First-principles data

DFT (LDA) predicts that trigonal SnPtS4 (space group No. 156) ([11-20] axis strained uniaxially by -0.8%) (remark: doubtful: the k-points may have missed a band edge, or a crossing of bands) has a calculated minimum direct energy gap of 1.334 eV.
DFT (PBE) predicts that rhombohedral lithium hexafluoroniobate (space group No. 148) has an average volume per atom of 14 Å³/atom.
PET-OMat-S (machine-learned potential) predicts that tetragonal ordered Cd0.5Hg0.5O (space group No. 123) (+3% biaxial strain in (001), no Poisson relaxation) has a strain-induced change in total energy of 17.47 meV/atom and an average in-plane stress (tensile positive) of 5.777 GPa.
DFT (PBEsol) predicts that 2H-silicon carbide (+3.38% shear, axes [0001] and [1-100]) has a static dielectric constant ε0 of 11. Experiment gives unstrained SiC (4H, P63mc) a static permittivity of 9.7 (300 K).
DFT (PBE) predicts that monoclinic Al8C3Si3 (space group No. 8) (-2% equibiaxial strain in (001)) has a distance from C to its farthest first-shell neighbor of 2.176 Å and a perpendicular strain ε⊥ along the (001) normal of 1.246 %.
PET-OMat-S (machine-learned potential) gives rhombohedral Rb4PtPd (space group No. 166) an enthalpy of formation of 0.1 eV/atom.
DFT (PBE) gives monoclinic ordered CdS0.75Se0.25 (space group No. 12) (-0.5% equibiaxial strain in (001)) an electronic DOS in a window of about ±0.2 eV centered on the Fermi energy of 0.060 states/eV per atom, a strain-induced change in total energy of 0.554 meV/atom and an average in-plane stress (tensile positive) of -0.607 GPa.
DFT (PBE) predicts that tetragonal BaMnSb2 (space group No. 139) ([110] axis strained uniaxially by -1.5%) has a unit cell dimension a of 4.439 Å, a cell length c of 24.77 Å, a crystal density of 5.933 g/cm3, a nearest-neighbor distance averaged over all atoms of 3.040 Å, a shortest Mn nearest-neighbour distance of 2.732 Å and a distance from Mn to its farthest first-shell neighbor of 2.732 Å. In experiments on unstrained BaMnSb2 (I4/mmm), a = 4.53, c = 24.34 Å (diffraction).